Computed values

formula; space group; system; measured; functional; remark; result
Zr₅Ga₂C₃; R-3m; -; -; PBEsol; -; net magnetic moment 0.00 μB per atom
Be8Cd7PbSn16P32; P-4; -; -; HSE06; -; theoretical band gap 0.40 eV
Y₄Sb₃Se; Cmmm; -; -; RPBE; +0.56 eV on another face; adsorption energy of N by RPBE 0.29 eV
Sr₂La₂O₅; Cmce; -; -; the study of doping limits (r2SCAN, against HSE06's band edges); -; "n-type doping limit below the conduction-band bottom 0.73 eV; p-type doping limit above the valence-band top 1.42 eV"
Pb₆SiO₈; F-43m; -; -; HSE06; -; least vertical distance from the electrons' band to the next, near its edge, in HSE06, up to 5 eV 0.77 eV
Tl₂Sn₂S₃(20-1) surface; C2/c; -; -; the study of adsorption in HSE06+D4 (starting from r2SCAN+rVV10's structures); at this coverage; adsorption energy of H by HSE06+D4 1.02 eV
MgPd4Au4; I4/mmm; (301) surface, slab: large; -; the study of adsorption in BEEF-vdW (on RPBE's structures); -; "spread of the adsorption energy of O over BEEF-vdW's ensemble 0.26 eV; spread of the adsorption energy of OOH over BEEF-vdW's ensemble 0.33 eV; spread of the adsorption energy of O less that of OOH over BEEF-vdW's ensemble 0.17 eV"
schafarzikite-type MnSb₂O₄; -; -; ordered moment = 4.52 μB (for Mn, neutron powder diffraction); r²SCAN; -; "largest atomic moment 4.15 μB; magnetisation 0.00 T; lead of parallel spins over the best other order -39 meV per magnetic atom"